Computed values

r2SCAN predicts that AcInOTe2 (P4/nmm) has a volume per atom of 28.3 Å3/atom.

BEEF-vdW predicts that SeO2 (I41/amd) has a volume per atom of 13.6 Å3/atom. Experiment gives SeO2 (P42/mbc) a volume of 14.58 Å³/atom (139 K, diffraction).

PET-OMat-S (machine-learned potential) gives Ba$_{5}$S$_{6}$Sn (C2/m, No. 12) (+3% biaxial strain in the (100) plane) a volume per atom of 33.3 Å3/atom.

PBEsol predicts that Fe2Rh2Pd3 (R3m) has a volume per atom of 13.5 Å3/atom.

revTPSS gives Nb3MoRu2 (P4/mmm) (-0.75% uniaxial strain along [001]) a volume per atom of 15.9 Å3/atom.

MS1 predicts that Cu$_{8}$Sn (I4/mmm, No. 139) has a volume per atom of 12.4 Å3/atom.

LDA predicts that GeS$_{2}$Sn (R$\bar{3}$m, No. 166) has a volume per atom of 21.2 Å3/atom.

PET-OMat-S (machine-learned potential) gives Al$_{7}$Nb$_{2}$Ni$_{2}$Ta (Cm, No. 8) (+1.5% uniaxial strain along [010]) a volume per atom of 15.4 Å3/atom.

MACE-MPA-0 (machine-learned potential) predicts that CaInZn$_{3}$ (I4mm, No. 107) (-2% biaxial strain in the (100) plane) has a volume per atom of 21.0 Å3/atom.

r2SCAN gives IrNi$_{3}$Si$_{5}$Ti$_{3}$ (R3m, No. 160) (+1% biaxial strain in the (0001) plane) a volume per atom of 14.9 Å3/atom.

vdW-DF predicts that Ta2Cd (I4/mmm) has a volume per atom of 19.8 Å3/atom.

AM05 predicts that AgBa$_{2}$LiP$_{2}$ (P$\bar{6}$m2, No. 187) has a volume per atom of 25.0 Å3/atom.

PBEsol gives CsF$_{3}$Ge (R3c, No. 161) a volume per atom of 20.9 Å3/atom.

PBEsol gives zinc metasilicate (ZnSiO$_{3}$) (R32, No. 155) a volume per atom of 8.9 Å3/atom. Experiment gives ZnSiO3 (C2/c) a volume of 11.05 Å³/atom (diffraction).

PBEsol gives Cu$_{5}$Ta$_{3}$ (P4/mmm, No. 123) (+0.8% biaxial strain in the (001) plane) a volume per atom of 13.8 Å3/atom.

MACE-MPA-0 (machine-learned potential) gives Zn5HgSe3Te3 (P3m1) (at 1.5 GPa) a volume per atom of 27.1 Å3/atom.